First-principles data

Crystal, Symmetry, System, Method, Remark, Result, experimental value
Al4TeSe2S, -, "ultrathin sheet, uniaxially strained in-plane by +4%, normal to a shortest lattice vector", PBEsol, -, lowest optical phonon frequency at Γ (imaginary shown as negative) 55.57 cm^-1, -
B4NPAs2, #25, -, GFN1-xTB (tight binding), -, lowest optical phonon frequency at Γ (imaginary shown as negative) -321.4 cm^-1, -
ordered Ge0.125Si0.875, #121, -, r²SCAN, -, "stiffness matrix element C33 164.2 GPa; stiffness matrix element C44 81.16 GPa; Poisson's ratio from the Hill-averaged bulk and shear moduli 0.211; estimated Vickers hardness (empirical correlation) 10.26 GPa; speed of sound (longitudinal, polycrystalline) 8.231 km s⁻¹; polycrystalline transverse sound velocity 4.984 km s⁻¹", -
ordered AlP0.5As0.5, #160, -, r2SCAN+D3(BJ), doubtful: it includes the strain energy of another functional's geometry, E − E(Cm) 1.09 meV/atom, -
Co4WNb, #216, -2.25% [110] uniaxial strain, PBEsol, -, crystallographic density Dx 12.03 g/cm³; nearest-neighbor distance averaged over all atoms 2.426 Å; shortest bond length from Co to its first coordination sphere 2.268 Å; longest Co bond length in the first coordination shell 2.344 Å; average transverse strain 0.694 %, -
W2MoGe3Si3, Cm, -, SevenNet-0 (machine-learned potential), -, lowest optical phonon frequency at Γ (imaginary shown as negative) 68.01 cm^-1, -
strontium carbonate, #62, -, PBEsol, -, calculated band gap 4.51 eV, -
NaTiO2, R-3m, on the lattice of NaScO2, PBEsol, -, net magnetization 0.25 μB/atom, -
inverse Heusler CoMn2Ge, #216, +1% [001] uniaxial strain, CHGNet 0.3.0 (machine-learned potential), -, mean atomic volume 11.9 Å³/atom, -
germanium monosulfide, -, "ultrathin sheet, uniaxially strained in-plane by +2.4%, normal to a shortest lattice vector", PBEsol, -, ionization potential 4.67 eV, -
Al4P2BiSb, Pmm2, -, PBE, -, mean atomic volume 25.8 Å³/atom, -
hcp Mg, P63/mmc, "-3.6% biaxial strain in the (11-20) plane, other dimensions held", LDA, -, average Fermi velocity 9.960 10⁵ m/s, -
rock-salt AgBr, Fm-3m, +1% biaxial strain in the (111) plane, AM05, -, strain energy 0.290 meV/atom; half-trace of the in-plane stress tensor (compression negative) 0.195 GPa, -
ReCsS4, #141, -, PBE, -, mean atomic volume 36.4 Å³/atom, -
demicheleite-(Br) (bismuth sulfide bromide), -, +2.25% [010] uniaxial strain, PBE+D3(BJ), -, longest Bi bond length in the first coordination shell 3.048 Å; average transverse strain -0.871 %, -
AlGa2As2Sb, #44, -, PBEsol, -, mean atomic volume 24.7 Å³/atom, -
Na5CoSO2, P4/mmm, -1% biaxial strain in the (001) plane, PBE, -, net magnetization 0.22 μB/atom, -
anatase-type stannic oxide, #141, +3% [001] uniaxial strain, LDA, -, average transverse strain -0.922 %, -
InTi2CN2, #8, -, PBE, -, shortest bond length from C to its first coordination sphere 2.083 Å; longest C bond length in the first coordination shell 2.305 Å, -
Pb3Se2Te, C2/m, C2/m order, GFN1-xTB (tight binding), -, mean atomic volume 27.3 Å³/atom, -
NbScSi2, #26, "biaxial ε∥ = -0.5%, (001) plane", PBE, -, mean atomic volume 16.3 Å³/atom, -
ordered Si1.5Ge0.5C, #156, P = 1.5 GPa, rev-vdW-DF2, -, calculated band gap 0.00 eV, -
NiCoFe, #156, -, PBEsol, doubtful, net magnetization 1.53 μB/atom, "Fe0.333Co0.333Ni0.333 (alloy, Fm-3m): saturation moment per atom = 1.702 μB (5 K, SQUID magnetometry)"
platinum monosulfide, #131, -, PBE, -, mean atomic volume 19.2 Å³/atom, volume = 18.36 Å³/atom (diffraction)